Simulation summary

- BaPd2Al in P63/mmc: r2SCAN meta-GGA formation energy -0.75 eV/atom
- CrTiSiC3 in P3m1: vdW-DF2 formation energy -0.06 eV/atom
- monoclinic Ag1 Au1 Cd2 Cs2 Se4 in C2/m: GGA-PBEsol formation energy -0.68 eV/atom
- Cd2SnSiAs4 in I-4: DFT-LDA (remark: doubtful: it includes the strain energy of another functional's geometry) formation energy -0.08 eV/atom
- Be2ZnSSe2 in Cmc21: vdW-DF3-opt2 formation energy -0.88 eV/atom
- monoclinic Cs2 H1 I1 Se1 in P2₁/m: DFT-LDA (remark: doubtful: it includes the strain energy of another functional's geometry) formation energy -1.16 eV/atom
- Ca2ZnGa in Fm-3m: r2SCAN meta-GGA formation energy -0.37 eV/atom
- V4AuGa in Cmmm: r2SCAN meta-GGA formation energy -0.09 eV/atom
- monoclinic Ag2 Al2 Cu1 Pt1 in C2: PET-OMat-S (machine-learned potential) formation energy -0.33 eV/atom
- monoclinic Cs1 I4 In2 Tl1 in P2/m: AM05 formation energy -0.95 eV/atom
- hexagonal Mg1 Pd1 Sr1 in P6̄m2: r²SCAN+SOC formation energy -0.42 eV/atom
- tetragonal Ag2 Ca1 O4 in I4₁/a: BEEF-vdW formation energy -1.01 eV/atom
- cubic Fe1 Ru1 Sn1 Zr1 in F4̄3m: SevenNet-0 (machine-learned potential) formation energy -0.36 eV/atom
- tetragonal Br1 Cl5 Cs2 Ru1 in I4mm: MACE-MPA-0 (machine-learned potential) formation energy -1.36 eV/atom
- cubic S8 Sn1 Sr6 in Fm3̄m: SCAN (remark: doubtful: it includes the strain energy of another functional's geometry) formation energy -2.05 eV/atom
- hexagonal In2 Ir1 Mg4 Pd1 in P6̄m2: MACE-MPA-0 (machine-learned potential) formation energy -0.37 eV/atom
- tetragonal ordered Hf₀.₅Ti₀.₅Sn in P4/mmm: r²SCAN-L formation energy -0.15 eV/atom
- PdSbSe in Pmn21: GGA-PBEsol formation energy -0.42 eV/atom
- trigonal Ir1 Te2 Tl1 in P3̄m1: optB88-vdW formation energy -0.14 eV/atom
- orthorhombic Cd1 Pb1 Se2 Sn2 Te2 in Pmmm: r2SCAN meta-GGA formation energy -0.40 eV/atom
- Ba2SrIn2 in P-3m1: r²SCAN+D4 formation energy -0.42 eV/atom
- MnNi2Zn4 in R-3m: MACE-MPA-0 (machine-learned potential) formation energy -0.14 eV/atom
- trigonal Ba3 P2 in P3̄m1: DFT-LDA formation energy -1.10 eV/atom [observed: Ba3 P2 (phase not stated): formation enthalpy -118 kcal/mol (298 K)]
- tetragonal Au1 In3 Pd2 in P4/mmm: HSE06 hybrid DFT formation energy -0.53 eV/atom
- AlB2-type CaSi2 in P6/mmm: PET-OMat-S (machine-learned potential) formation energy -0.32 eV/atom [observed: CaSi2 (R-3m): formation enthalpy -151 kJ/mol]
- tetragonal SrWO₄: r²SCAN+rVV10 formation energy -2.92 eV/atom [observed: formation enthalpy -1639 kJ/mol (298 K, Barin's thermochemical tables)]
- hexagonal Ge2 Si1 Ti6 in P6̄2m: MACE-MPA-0 (machine-learned potential) formation energy -0.67 eV/atom
- Cs2Al2P2S in C2/m: SCAN (remark: doubtful: it includes the strain energy of another functional's geometry) formation energy -0.99 eV/atom
- orthorhombic Au1 Cu4 Sn3 in Pmm2: optB86b-vdW (remark: doubtful: it includes the strain energy of another functional's geometry) formation energy 0.02 eV/atom
- hexagonal Cu5 Ni1 in P6̄m2: PET-OMat-S (machine-learned potential) formation energy 0.01 eV/atom
- triclinic ordered HgAs₁.₂₅P₀.₇₅ in P1: r2SCAN meta-GGA formation energy 0.04 eV/atom
- La2CuAg in R3m: PET-OMat-S (machine-learned potential) formation energy -0.06 eV/atom